Computed values

Pb3ZnS4 (space group R-3m) / PBE+D3(BJ) / volume: 23.3 Å³ per atom
V2CN (space group P4/mmm, #123) / PBE+D2 / volume: 8.8 Å³ per atom
AgLiCuS2 (space group I-4m2, #119), at 4 gigapascals / PET-OMat-S (machine-learned potential) / volume: 15.5 Å³ per atom
ordered InAs0.5P0.5 (space group P3m1, #156), (0001) plane strained biaxially by +2% / DFT (PBEsol) / volume: 27.6 Å³ per atom
MgSeO4 (space group Cmcm), +3% biaxial strain in the (001) plane / PBEsol+D3(BJ) / volume: 12.4 Å³ per atom
Pb5C4Ge (space group P3m1), at 1 GPa / DFT (PBEsol) / volume: 20.4 Å³ per atom
PtAu7 (space group Fm-3m, #225) / DFT (r2SCAN) / volume: 17.2 Å³ per atom
wurtzite indium phosphide (space group P63mc, #186) / SevenNet-0 (machine-learned potential) / volume: 26.3 Å³ per atom [measured: InP (F-43m): volume = 25.03 Å³/atom (diffraction)]
ordered Ta3Ge0.5Si0.5 (space group Pm-3, #200), (110) plane strained biaxially by +1% / SevenNet-0 (machine-learned potential) / volume: 17.2 Å³ per atom
LaRhGe3 (space group I4mm, #107), (001) plane strained biaxially by -1% / PET-OMAD-S (machine-learned potential) / volume: 19.1 Å³ per atom
CuHg3 (space group Fm-3m, #225) / LAK / volume: 27.0 Å³ per atom
Pb2MgSe2Te (space group P-3m1, #164) / DFT (r2SCAN) / volume: 28.1 Å³ per atom